DFT results

When ZrTiMo2Si2 (space group Pmn21) (on the lattice of HfZrMo2Si2) is calculated with DFT-HSE06, the calculated band gap Eg is 0.00 eV.

We ran SevenNet-0 (machine-learned potential) on BaSrRu2O6 (space group P3m1, no. 156) and found that its volume per atom is 15.0 Å³/atom.

When Si2S3Se (space group P-1) (P-1 order with 0% unlike pairs) is calculated with HSE06+D3, the E − E(Cm ordering) is -1.436 meV atom⁻¹.

When NaAlSiSe4 (space group I-4) is calculated with rSCAN (remark: doubtful), the hole effective mass (harmonic mean over directions) is 1.439 m0.

When FeRh2In (space group Pm-3m) is calculated with DFT-PBEsol, the enthalpy of formation is -0.19 eV atom⁻¹.

When Sr2Pd2Ag (space group C2/c, no. 15) is calculated with PET-OMAD-S (machine-learned potential), the VRH shear modulus G is 22.88 GPa, the E_VRH is 60.39 GPa, the energy per atom referenced to the Immm structure is 10.29 meV atom⁻¹, the Hill-averaged Poisson ratio is 0.320, the vL (polycrystal) is 3.510 km/s and the polycrystalline shear wave velocity is 1.807 km/s.

We ran DFT-HSE06 on MoAl5 (space group R-3c) and found that its enthalpy of formation is -0.27 eV atom⁻¹.

We ran PBEsol+D3(BJ) on Ba3BiO (space group Pm-3m, no. 221) (+2% biaxial strain in the (111) plane) and found that its average DOS within approximately ±0.2 eV of the Fermi level is 0.546 states/eV per atom.

We ran DFT-PBEsol on TiAu3 (space group Pm-3m, no. 221) and found that its enthalpy of formation is -0.13 eV atom⁻¹.

We ran HISS on MnCuCo4Sn2 (space group P4/mmm, no. 123) (remark: doubtful: it relaxed to a cell whose proportions differ from the given one's by over 8%) and found that its calculated band gap Eg is 0.00 eV.

We ran DFT-HSE06 on Y2Sb (space group P4/nmm, no. 129) (remark: without LO-TO splitting) and found that its ω_max(Γ) is 195 cm^-1.

We ran EAM (force field) on FePtCuNi2 (space group Cm, no. 8) (R3m order with 20% unlike pairs) and found that its energy relative to the Pm ordering with 47% unlike pairs is 1.488 meV atom⁻¹.

We ran DFT-r2SCAN on ZrNb2Pt (space group Ama2, no. 40) (at 1.5 GPa) and found that its longest Zr–X distance (X = first-shell neighbor) is 3.241 Å and its ΔV/V is -0.767 %.

We ran DFT-r2SCAN on Y2Ni2Ga3 (space group C2/m, no. 12) (+4.5% shear strain between [010] and [001]) and found that its nearest-neighbor distance averaged over all atoms is 2.552 Å, its minimum first-shell distance around Ni is 2.434 Å and its longest Ni–X distance (X = first-shell neighbor) is 3.017 Å.

We ran PBEsol+DMFT on Fe2IrAl3 (space group P4/mmm) and found that its largest screened d-shell local moment in the paramagnetic phase is 0.534 μB, its largest instantaneous d-shell moment m_inst is 1.704 μB and its quasiparticle mass enhancement factor m*/mb is 1.654.

We ran DFT (LDA) on simple cubic silicon (started as Pm-3m) and found that its volume per atom is 15.7 Å³/atom. In experiments on Si (Fd-3m), the volume is 20.02 Å³/atom (298 K, diffraction).